Calculated properties

[r2SCANh] SrCu2SiSe4 (I222): calculated lowest direct bandgap = 1.32 eV, mass density = 4.92 g cm⁻³, energy above the convex hull of competing phases = 40 meV per atom
[r2SCAN meta-GGA] K4ZnPdS4 (Pccm): mass density = 2.95 g cm⁻³, energy above the convex hull of competing phases = 101 meV per atom, E_coh = 3.15 eV per atom
[r2SCAN meta-GGA] Zn2Al3Sb3Te2 (Imm2): ion-clamped dielectric constant (r²SCAN) = 9.25
[r2SCAN meta-GGA] Ta2Cr3Os (P63/mmc): atomic volume = 14 Å³ per atom
[HSE06 hybrid DFT] LaB7C3N4 (P63/m): calculated Eg = 1.9 eV
[r2SCAN+D4] Y2Cu2O3HSeS (R-3m): atomic volume = 14 Å³ per atom
[HSE06 hybrid DFT] SrAl2O4 (C2): calculated lowest direct bandgap = 6.05 eV; vs measured: SrAl2O4 (P21): band gap 6.5 eV
[r2SCAN meta-GGA] KInZr2Te4 (R-3m): mass density = 5.71 g cm⁻³, E_coh = 3.89 eV per atom, DOS(EF) = 0.538 per eV per atom
[r2SCAN meta-GGA] NaIrSi2 (Cmcm): mass density = 6.33 g cm⁻³, energy above the convex hull of competing phases = 93 meV per atom, E_coh = 4.74 eV per atom, DOS(EF) = 0.30 per eV per atom
[r2SCAN meta-GGA] (0001)-oriented Zr4Pt2C3 surface (P-3m1), slab: large: F adsorption energy (r2SCAN) = -0.10 eV
[r2SCAN+rVV10] LaZnPO (P4/nmm): net magnetic moment μ = 0.0 μ_B/atom
[r2SCAN+rVV10] BiS2 (P21/m): mass density = 6.13 g cm⁻³, energy above the convex hull of competing phases = 37 meV per atom, E_coh = 3.24 eV per atom
[r2SCAN meta-GGA] Pd5Cu2Ge (Pbam): mass density = 10.84 g cm⁻³, energy above the convex hull of competing phases = -3 meV per atom, E_coh = 4.31 eV per atom, DOS(EF) = 0.42 per eV per atom
[r2SCAN meta-GGA] (102)-oriented Ti2MnAl surface (Pmma), no spin: vacuum work function = 3.4 eV
[r2SCAN+rVV10] Sr3Mg2As2Te2 (R-3m), neutral missing tellurium atom (VTe), Te-rich: energy of formation = 4.5 eV
[r2SCAN meta-GGA] (001)-oriented Os4ZnGa6Si surface (P2) (remark: may be polar): specific surface energy = 1.9 J/m²
[DD-r2SCANH with spin-orbit coupling] CsLa2AgSe4 (Cmcm): calculated Eg = 2.5 eV
[MS2] CrTaO4 (I41md): atomic volume = 11 Å³ per atom
[HSE06 hybrid DFT] SrNb2O4 (Pbcm): calculated lowest direct bandgap = 2.22 eV, calculated Eg (with SOC) = 1.89 eV
[r2SCAN meta-GGA] TiPt6Sn (R-3m): atomic volume = 16 Å³ per atom
[r2SCAN meta-GGA] ZrTaN (P4/nmm): bulk modulus B = 225 GPa
[HSE06 hybrid DFT] Rb2TiO2(OH)2 (C2/c): net magnetic moment μ = 0.0 μ_B/atom
[r2SCAN, against HSE06's band edges] SrPbW2O8 (I-4), potassium at the strontium position (KSr): EC − ED = 4.16 eV, acceptor ionisation energy (EA − EV) = 0.65 eV, ionization energy of the deepest defect level, measured from the nearer band edge = 0.65 eV
[r2SCAN+U] Ti3O5 (C2/m): modulus of elasticity in shear = 58 GPa, Young modulus = 153 GPa